First-principles data

When unstrained Zn2BaAs2 (Pnma) is measured, the volume is 23.19 Å³/atom (diffraction). We ran optB88-vdW on trigonal Zn<sub>2</sub>BaAs<sub>2</sub> (No. 164) (+2% (0001) biaxial strain) and found that its volume is 25 Å³ per atom. We ran Stillinger-Weber (force field) on tetragonal ZnHg<sub>2</sub>STe<sub>2</sub> (No. 119) (remark: without LO-TO splitting) and found that its highest zone-center phonon is 332 cm⁻¹. We ran WC on Sn3Pb3STe5 (Cm) and found that its formation energy is -0.4 eV per atom. When unstrained In3GaAs4 (alloy, F-43m) is measured, the band gap is 0.57 eV (13 K, photoluminescence). When In3GaAs4 (I4/mmm) (+0.8% biaxial strain in the (001) plane) is calculated with r2SCAN, the theoretical band gap is 0.0 eV. When tetragonal Ag<sub>2</sub>CsP (No. 141) is calculated with MACE-MPA-0 (machine-learned potential) (remark: doubtful: it relaxed to a cell whose proportions differ from the given one's by over 8%; without LO-TO splitting), the highest zone-center phonon is 380 cm⁻¹. We ran rVV10 on monoclinic ordered ZnPb<sub>2</sub>I<sub>5.5</sub>Br<sub>0.5</sub> (No. 6) and found that its theoretical band gap is 1.5 eV. When hexagonal ordered InSe<sub>0.5</sub>S<sub>0.5</sub> (No. 187) is calculated with GW (G₀W₀@PBEsol), the theoretical smallest direct gap is 1.147 eV. We ran HSE06 on rhombohedral CdSnPb<sub>2</sub>Te<sub>4</sub> (No. 160) (R3m-ordered, unlike-pair fraction 30%) (remark: doubtful: it includes the strain energy of another functional's geometry) and found that its energy relative to the R-3m order is -1.221 meV/atom.